Compound & Space group & System & Method & Remark & Result & observed \\
\hline
ordered MgS0.2Se0.8 & Immm & +3.6% uniaxial strain along [010] & PBEsol & - & lowest optical phonon at the zone centre (negative if imaginary) 42.68 cm⁻¹ & - \\
ScZr3O & Pm-3m & - & PET-OMAD-S (machine-learned potential) & - & longitudinal speed of sound in a polycrystal 5.465 km/s; transverse speed of sound in a polycrystal 2.818 km/s; elastic Debye temperature 357.3 K & - \\
AlGaSe5 & I-4 & - & SevenNet-0 (machine-learned potential) & - & formation energy -0.47 eV/atom & - \\
delafossite CuGaO2 & R-3m & - & PET-OMat-S+D3(BJ) (machine-learned potential) & - & lowest optical phonon at the zone centre (negative if imaginary) 124.0 cm⁻¹ & - \\
Hg4CdSeTe4 & R3m & - & WC & - & calculated band gap 0.00 eV & - \\
Hf3ZrSe8 & P-3m1 & at 4 GPa & PBE0-1/3 & - & calculated smallest direct gap 2.622 eV & - \\
In2GaP3 & I-4m2 & at 2 GPa & PBEsol on HSE06 bands + spin-orbit coupling & - & electron mobility at 300 K (mean over directions) 2857 cm²/(V s); electron mobility at 300 K (in the basal plane) 2967 cm²/(V s); electron mobility at 300 K (along c) 2638 cm²/(V s); hole mobility at 300 K (mean over directions) 277.6 cm²/(V s); hole mobility at 300 K (in the basal plane) 293.8 cm²/(V s); hole mobility at 300 K (along c) 245.4 cm²/(V s) & - \\
SnPbGe4 & Imm2 & +6.75% shear strain between [010] and [100] & r²SCAN & - & lowest optical phonon at the zone centre (negative if imaginary) 34.95 cm⁻¹ & - \\
RbSnAlF6 & P1 & on the lattice of CsSnAlF6 & PBEsol & - & mean distance to the nearest neighbour 1.978 Å; mean distance from the Rb site to its 9 nearest neighbours 3.094 Å & - \\
WZ InP & - & +4.5% shear strain between [11-20] and [0001] & r²SCAN & - & calculated smallest direct gap 1.006 eV & InP (P63mc): band gap 1.42 eV (nanostructure, 300 K, photoluminescence) \\
Ta2Sn & P6_3/mmc & on the lattice of Ta2Al & HSEsol+SOC & - & lowest optical phonon at the zone centre (negative if imaginary) -88.83 cm⁻¹ & - \\
Ba2OBrI & C2/m & on the lattice of Sr2OBrI & PBEsol & - & lowest optical phonon at the zone centre (negative if imaginary) 21.87 cm⁻¹; mean electronic relative permittivity 3.803; long-wavelength refractive index (mean over directions) 1.950 & - \\
MgHgS2 & I41/amd & - & PBEsol & - & volume 19.2 Å³/atom & - \\
BAs & P6_3/mmc & - & r2SCAN+SOC & doubtful: it includes the strain energy of another functional's geometry & formation energy 1.04 eV/atom & - \\
Mg2CdSe2Te & Cmc21 & -1% uniaxial strain along [100] & PBEsol & - & energy relative to the unstrained cell 0.356 meV/atom; uniaxial stress, positive in tension -0.396 GPa & - \\
Ag2In2SeS3 & C2 & - & PBEsol & - & volume 24.6 Å³/atom & - \\
chalcopyrite MgSiAs2 & - & +1.6% biaxial strain in the (100) plane & PET-OMAD-S+D3(BJ) (machine-learned potential) & - & mean lattice thermal conductivity at 300 K 6.718 W/(m K); lattice thermal conductivity across the c axis at 300 K 6.868 W/(m K); lattice thermal conductivity along the c axis at 300 K 6.419 W/(m K); mean lattice thermal conductivity at 300 K with a single isotope of each element 6.782 W/(m K) & - \\
HfPtNiZn & F-43m & -1% biaxial strain in the (111) plane & HSE12+SOC & - & calculated band gap 0.00 eV & - \\
HfCu6Ga & P4/mmm & - & PBEsol & - & lowest optical phonon at the zone centre (negative if imaginary) 84.83 cm⁻¹ & - \\
ordered SrBr1.75Cl0.25 & Pm & - & HSE06 & - & density 3.705 g/cm³; mean distance to the nearest neighbour 3.068 Å; lattice constant a 7.771 Å; lattice constant b 4.751 Å; lattice constant c 11.47 Å; β of the conventional cell 90.13 ° & - \\
HInS2 & R3m & - & r²SCAN & - & volume 21.2 Å³/atom & - \\
Bi2S2Te & C2/m & +0.75% uniaxial strain along [100] & HSE06+D3(BJ) & - & calculated band gap 1.62 eV & - \\
RbTaF6 & Fm-3m & +3% uniaxial strain along [111], other dimensions held & PBEsol & - & energy relative to the unstrained cell 1.036 meV/atom; uniaxial stress, positive in tension 0.416 GPa & - \\
BeAg2SnS4 & I-42m & - & r²SCAN & - & calculated smallest direct gap 0.790 eV & - \\